r2SCAN+rVV10 run on zinc citrate dihydrate [#2] finished: volume = 9.2 Å³ per atom [observed: volume 9.74 Å³/atom (298 K, diffraction)]
r2SCAN+U run on Ba4CuRe2O12 [C2/m] finished: volume = 13.8 Å³ per atom
r2SCAN+rVV10 run on SnPa₂S₆ [#15] finished: volume = 28.2 Å³ per atom
r²SCAN run on Ga₆Pt₇Mg₄ [#229] finished: volume = 16.1 Å³ per atom
r²SCAN run on AlFeNi₂ [#139] finished: volume = 11.6 Å³ per atom
r²SCAN run on Cu₂Sr₅ [#15] finished: volume = 39.1 Å³ per atom
r²SCAN run on HfSe [#109] finished: volume = 19.4 Å³ per atom
r²SCAN run on FeAl2S4 [Fd-3m] finished: volume = 18.0 Å³ per atom
r2SCAN+U run on V2O3F [Amm2] finished: volume = 10.7 Å³ per atom
r²SCAN run on U₂CeS₅ [#33] finished: volume = 22.8 Å³ per atom
r²SCAN run on CuCoHf₂ [#11] finished: volume = 16.2 Å³ per atom
r2SCAN+U run on CsMn(HSO₄)(SO₄)·2H₂O [#1] finished: volume = 12.3 Å³ per atom
r²SCAN run on PbZnK₂ [#63] finished: volume = 36.4 Å³ per atom
r²SCAN run on Pr₂OSe₂ [#14] finished: volume = 24.1 Å³ per atom [observed: volume 23.31 Å³/atom (diffraction)]
r2SCAN+U run on VTiF₆ [#148] finished: volume = 13.8 Å³ per atom
r²SCAN run on Ni3Pt4Ga2 [C2/m] finished: volume = 13.4 Å³ per atom
r²SCAN run on La2Ni2Ge [Immm] finished: volume = 20.2 Å³ per atom
r²SCAN run on Pd₂Ta₅ [#139] finished: volume = 17.1 Å³ per atom
r²SCAN run on Cu₂TbLiP₂ [#164] finished: volume = 15.0 Å³ per atom
r²SCAN run on Ga₆Pd₇Hf₄ [#229] finished: volume = 16.4 Å³ per atom
r2SCAN+U run on NiCaP₂O₇ [#14] finished: volume = 11.5 Å³ per atom [observed: NiCaP2O7 (P-1): volume 11.32 Å³/atom (diffraction)]
r²SCAN run on CaNiZnSi2 [I-4m2] finished: volume = 16.1 Å³ per atom
r²SCAN run on Ir₃Rh₂Sr [#191] finished: volume = 17.5 Å³ per atom
r2SCAN+U run on VCrSrO₅ [#15] finished: volume = 12.9 Å³ per atom